rhombohedral Sb2Te3 (R-3m), on the r2SCAN+rVV10 structure / LAK / calculated direct band gap: 0.31 eV
NaV₂O₄ (C2/c) / r²SCANh / calculated bandgap energy: 1.16 eV
Zn2MoO4(SeO3) (P21) / r²SCAN+rVV10 / volume: 13.5 A^3/atom; vs lab value: volume = 13.87 Å³/atom (293 K, diffraction)
trirutile cobalt(II) antimonate / r²SCAN+rVV10 (remark: in its own antiferromagnetic order) / magnetic moment: 0.00 μB per atom
kosmochlor (NaCrSi₂O₆) / revTPSS / elastic modulus C33: 271 GPa / elastic modulus C44: 65.6 GPa / elastic modulus C66: 96.3 GPa
UAs₂ (uranium diarsenide) (P4/nmm) / revPBE / lattice constant a: 3.987 Å / c: 8.132 Å; vs lab value: a = 3.954, c = 8.116 Å (Cu2Sb type (C38), X-ray powder diffraction)
FeAl (Pm-3m) / BLYP / volume: 12.2 A^3/atom; vs lab value: volume = 12.32 Å³/atom (diffraction)
BaHgSe₂ (Pmc2₁) / HSE / lattice constant a: 4.392 Å / unit-cell edge length b: 15.072 Å / c: 7.683 Å; vs lab value: a = 4.358, b = 14.881, c = 7.59 Å (153 K, diffraction, on the paper's own axes)